Calculated properties

As measured, AgCl (Fm-3m) has a longitudinal speed of sound of 3.132 km/s (rock salt, 293 K, Hill average of single-crystal constants, ultrasonic pulse), a transverse speed of sound of 1.194 km/s (rock salt, 293 K, Hill average of single-crystal constants, ultrasonic pulse) and a Debye temperature of 183 K. rock-salt silver chloride was studied in GFN1-xTB (tight binding), where its polycrystalline longitudinal sound velocity equals 3.703 km/s, its isotropic aggregate V_S equals 1.276 km/s and its θ_D from the mean sound velocity equals 154.9 K.
B2 PdCu (Pm-3m) was studied in PET-OMAD-S (machine-learned potential), where its bulk modulus B_0 equals 168 GPa.
When ScB2 (P6/mmm) is measured, the band gap is 0 eV (a metal, no gap). AlB2-type scandium diboride was studied in RPBE, where its calculated VBM–CBM gap equals 0.00 eV.
HfSiC2 (P3m1) (-0.8% biaxial strain in the (0001) plane) was studied in optB88-vdW, where its atomic volume equals 13.1 Å3/atom.
Within WC, HfTi2NbN4 (P-6m2) is found to have a DOS within ~0.2 eV of E_F of 0.422 states/eV per atom.
Within GGA-PBEsol, WVC2 (R3m) is found to have a formation energy from the elements of 0.29 eV/atom.
When unstrained C (diamond, Fd-3m) is measured, the highest zone-centre phonon is 1332 cm⁻¹ (single crystal, Raman). Within GFN1-xTB (tight binding), C (carbon) (Fd-3m) (+0.8% uniaxial strain along [001]) (remark: without LO-TO splitting) is found to have a highest Γ-point phonon frequency of 1314 cm⁻¹.
Within HSE06@PBE, antifluorite Li2Te (Fm-3m) (at 1.5 GPa) is found to have a calculated minimum direct energy gap of 4.243 eV.
SrHBr (strontium hydride bromide) (P4/nmm) was studied in GLLB-SC, where its calculated VBM–CBM gap equals 6.55 eV.
Within PET-OMAD-S (machine-learned potential), BeZnSe2 (R3m) (+1.5% biaxial strain in the (0001) plane) is found to have an E_strain of 3.919 meV atom⁻¹ and an average in-plane stress (tensile positive) of 2.094 GPa.
In the lab, unstrained ZrH2 (I4/mmm) shows a volume of 9.09 Å³/atom (diffraction). Within PET-OMAD-S (machine-learned potential), ε-zirconium dihydride (-2.4% uniaxial strain along [100]) is found to have an atomic volume of 8.9 Å3/atom.
Within GGA-PBEsol, W2RhAl5 (P4/mmm) is found to have a DOS within ~0.2 eV of E_F of 0.639 states/eV per atom, a Hill-averaged shear modulus G_H of 75.98 GPa, an aggregate Young's modulus Y (VRH) of 198.8 GPa, an elastic stiffness coefficient c11 of 243.6 GPa, an elastic stiffness coefficient c12 of 167.8 GPa and an elastic stiffness coefficient c13 of 115.1 GPa.